* Co2OTe (P3m1): PET-OMat-S (machine-learned potential) (remark: doubtful: it relaxed to a cell whose proportions differ from the given one's by over 8%) shear modulus (VRH average) 16.83 GPa, E_VRH 46.47 GPa, C11 81.96 GPa, C12 57.29 GPa, C13 50.28 GPa, C33 105.2 GPa
* monoclinic ordered Ba0.5Ca0.5Si2 (P2/m, #10), -1% uniaxial strain along [010]: GGA-PBE calculated band-gap energy 0.0 eV
* wurtzite GaN, +3% biaxial strain in the (11-20) plane: MACE-MPA-0+D3(BJ) (machine-learned potential) cell volume per atom 12 A^3/atom [observed: unstrained GaN (P63mc): volume 11.52 Å³/atom (diffraction)]
* Ge3Si5C4 (Pm), -1.2% biaxial strain in the (100) plane: DFT-LDA density of states within about 0.4 eV of the Fermi energy 0.176 states/eV per atom
* monoclinic CoLiNaO2 (P21/c, #14): PBE+U formation energy from the elements -1.6 eV/atom
* tetragonal AsBiCa4O (I4mm, #107): GGA-PBEsol calculated band-gap energy 1.1 eV
* monoclinic PtS2Se2Sn (Pm, #6): SevenNet-l3i5+D3(BJ) (machine-learned potential) (remark: without LO-TO splitting) highest optical phonon frequency at Γ 285 cm-1
* alpha-AlLiO2 (R-3m, #166), +2.4% uniaxial strain along [1-100]: rigid-ion Morse (force field) energy relative to the unstrained structure 4.734 meV per atom, longitudinal stress in uniaxial tension (+) or compression (−) 7.820 GPa
* cubic Mg2O4V (Fd-3m, #227), spins ferromagnetic: PBEsol+U spin polarisation near the Fermi level 100 %, maximum local spin moment 1.181 μB
* TiTaRu2 (Fm-3m), at 12 GPa: GGA-PBE (remark: doubtful) density of states within about 0.2 eV of the Fermi energy 0.793 states/eV per atom
* GePb5C5Sn (Cm), +3% biaxial strain in the (001) plane: GGA-PBEsol calculated band-gap energy 0.0 eV
* rhombohedral Fe3Li3NiO8 (R-3m, #166): HSE net magnetization 1.0 μB per atom